r²SCAN gives Zn3V2O8 in R-3m, no. 166 a calculated energy band gap of 3.06 eV. Experimentally, Zn3V2O8 (Cmce) has a band gap of 2.96 eV (powder, UV-vis absorption edge with integrating sphere).

r²SCAN predicts that Al9O(TeO6)4(OH) in Cm, no. 8 has a volume of 9.2 Å3/atom.

r²SCAN+rVV10 predicts that TlCl in Pnma, no. 62 has a net spin moment of 0.00 μB/atom.

GGA-PBEsol predicts that Ni3Al2Si in P-3m1, no. 164 has a net spin moment of 0.00 μB/atom.

r²SCAN0 predicts that SrPd7BrF15 in R3 has a volume of 13.6 Å3/atom.

DD-r²SCANH with spin-orbit coupling predicts that CsK2TlNbO3F3 in I4mm, no. 107 has a calculated energy band gap of 4.32 eV.

r²SCAN gives ordered Hf0.5Ti0.5O2 in P2/c, no. 13 a formation energy of -3.54 eV per atom. When HfTiO4 (orthorhombic alpha-PbO2 type, disordered, Pbcn) is measured, the formation enthalpy is -2034 kJ/mol (powder, 298 K, oxide-melt solution calorimetry with tabulated oxide enthalpies).

HSE06 (on a learned potential's structures, which DFT didn't relax again where its forces were small, with any size correction from that potential's own relaxations, and in HSE06's lattice) gives BeGa2O4 in Pnma, no. 62 (ion: Cu, by: interstitial, directions: 1) a HSE06 diffusion barrier for interstitial copper along the most favourable path of 0.79 eV.